We ran PET-OMat-S (machine-learned potential) on Ni2InSb (space group Pmma) (+1% uniaxial strain along [001]) and found that its cell volume per atom is 17.5 A^3/atom.

When Al2Ga6Te3Se3S2 (space group Pm) is calculated with r2SCAN+D3(BJ), the hole effective mass (harmonic mean over directions) is 0.379 m_0.

When InScNAs (space group P3m1) (same cell size and shape as InGaNAs) is calculated with SCAN, the calculated bandgap energy is 0.00 eV.

We ran PBE+SOC on TaW6Mo (space group P2/m) (+2% biaxial strain in the (001) plane, other dimensions held) and found that its density of states within about 0.2 eV of the Fermi energy is 0.438 states/eV per atom.

We ran DFT (PBE) on Na2TaNbO6 (space group Pmm2) (remark: doubtful) and found that its electron effective mass m* is 0.43 m_0.

We ran DFT (PBEsol) on rock-salt CdTe (space group Fm-3m) and found that its cell volume per atom is 26.8 A^3/atom. As measured, CdTe (F-43m) has a volume of 34.01 Å³/atom (diffraction).

When Mn3Co2Ni (space group P-3m1) is calculated with r2SCAN meta-GGA, the magnetization M is 2.19 μB per atom.

We ran DFT (PBE) on yttrium tantalum sulfide (YTaS4) (space group P-4m2) and found that its calculated bandgap energy is 0.00 eV.

We ran DFT (PBE) on BeAg4O6 (space group R-3m) (remark: doubtful) and found that its cell length c is 12.38 Å.

When Si3CSn2 (space group P3m1) (+3% (0001) biaxial strain) is calculated with SCAN, the strain energy per atom is 20.63 meV atom⁻¹ and the avg. in-plane stress (+ = tension) is 5.055 GPa.

When tungsten nickel silicide (WNiSi2) (space group P4/mmm) is calculated with MACE-MPA-0 (machine-learned potential), the incompressibility is 252 GPa.

When the Co-Ag-Cu compound Co5Ag2Cu (space group P3m1) is calculated with EAM (force field) (remark: without LO-TO splitting), the ω_max(Γ) is 305 cm⁻¹.

When copper aluminum gallium oxide (Cu2AlGaO4) (space group P-3m1) is calculated with MACE-MPA-0 (machine-learned potential), the elastic tensor component C44 is 35.18 GPa, the Hill-averaged Poisson ratio is 0.314, the longitudinal sound speed in the polycrystalline material is 6.563 km s⁻¹, the polycrystalline transverse sound velocity is 3.418 km s⁻¹ and the ΘD (elastic) is 514.1 K.

We ran SevenNet-0 (machine-learned potential) on cobalt iron oxide (CoFe2O4) (space group Fd-3m) (+1% (001) biaxial strain) and found that its strain energy per atom is 1.012 meV atom⁻¹ and its avg. in-plane stress (+ = tension) is 1.419 GPa.

We ran MACE-MPA-0 (machine-learned potential) on CdB2HfO6 (space group R-3) (+2.4% biaxial (0001) strain at constant perpendicular cell length) and found that its strain energy per atom is 13.62 meV atom⁻¹ and its avg. in-plane stress (+ = tension) is 7.684 GPa.

We ran SevenNet-l3i5+D3(BJ) (machine-learned potential) on HfSn3S2Se6 (space group P3m1) and found that its formation enthalpy is -0.67 eV per atom.

When silver indium tin antimonide (Ag9InSnSb) (space group P4mm) ([110] axis strained uniaxially by +0.8%) is calculated with DFT (PBE), the average transverse strain is -0.273 %.

When a two-dimensional (2D) nanosheet of indium gallium telluride (InGaTe2) is calculated with DFT (PBEsol), the calculated Eg (direct) is 1.341 eV.

We ran r2SCAN meta-GGA on titanium tantalum aluminum carbide (Ti3Ta3Al2C4) (space group P-3m1) and found that its formation enthalpy is -0.84 eV per atom.

We ran DFT (PBE) on the Mg-Ag-In compound Mg3Ag4In (space group R-3m) (+0.5% (0001) biaxial strain) and found that its density of states within about 0.2 eV of the Fermi energy is 0.254 states/eV per atom.

We ran DFT (PBEsol) on YLuSi2O7 (space group C2) and found that its cell length a is 6.802 Å, its b is 8.893 Å, its cell length c is 4.739 Å, its density is 5.115 g/cm^3, its mean nearest-neighbor separation is 1.742 Å and its conventional unit-cell parameter β is 101.9 degrees.

We ran DFT (PBEsol) on β-MnO2 (space group P42/mnm) ([001] axis strained uniaxially by +2%) and found that its cell length a is 4.351 Å, its cell length c is 2.888 Å, its density is 5.281 g/cm^3, its mean nearest-neighbor separation is 1.875 Å, its smallest first-neighbour distance of manganese is 1.875 Å and its longest Mn–neighbour distance in the first coordination sphere is 1.879 Å. As measured, unstrained MnO2 (pyrolusite (β, rutile type), P42/mnm) has a = 4.39, c = 2.87 Å. As measured, unstrained MnO2 (tetragonal, P42/mnm) has a density of 5.08 g/cm³ (298 K).

We ran r2SCAN meta-GGA on Cd3Br4Cl2 (space group P-1) (-3.6% biaxial (100) strain at constant perpendicular cell length) and found that its electron effective mass m* is 0.29 m_0.

When indium scandium nitride (In5Sc3N8) (space group Cmm2) (+1.5% (010) biaxial strain) is calculated with DFT (PBEsol), the longest N–neighbour distance in the first coordination sphere is 2.187 Å and the strain component in the direction normal to (010) is -1.250 %.

We ran LDA+SOC on ZnSiN2 (space group P-6m2) and found that its density of states within about 0.2 eV of the Fermi energy is 0.273 states/eV per atom and its mean carrier speed at the Fermi energy is 5.091 10⁵ m/s.

When the Ta-Ni-Cu-Ga compound TaNi3Cu3Ga (space group Pmmm) is calculated with DFT (PBEsol), the cell volume per atom is 12.0 A^3/atom.

When In6GaSb (space group P-6m2) is calculated with rev-vdW-DF2 (remark: doubtful: it includes the strain energy of another functional's geometry), the formation enthalpy is 0.04 eV per atom.

We ran PET-OMat-S+D3(BJ) (machine-learned potential) on Hf3ZrS4Se4 (space group P3m1) (+0.8% (0001) biaxial strain) and found that its strain energy per atom is 1.383 meV atom⁻¹ and its avg. in-plane stress (+ = tension) is 1.184 GPa.

When sodium indium sulfide (NaInS2) (space group R-3m) (+3% biaxial (0001) strain at constant perpendicular cell length) is calculated with PET-MAD-S 1.6 (machine-learned potential), the strain energy per atom is 16.59 meV atom⁻¹ and the avg. in-plane stress (+ = tension) is 3.970 GPa.

We ran DFT-LDA on a two-dimensional (2D) nanosheet of Ca2CuO2Br2 and found that its density of states within about 0.2 eV of the Fermi energy is 0.125 states/eV per atom.

When Sr2HfGeO6 (space group Fm-3m) is calculated with revPBE, the electron effective mass m* is 0.37 m_0.

We ran optB88-vdW on Mg2LaNbO6 (space group Fm-3m) (remark: doubtful: the gap is so narrow that the bands may be inverted) and found that its hole effective mass (harmonic mean over directions) is 0.766 m_0.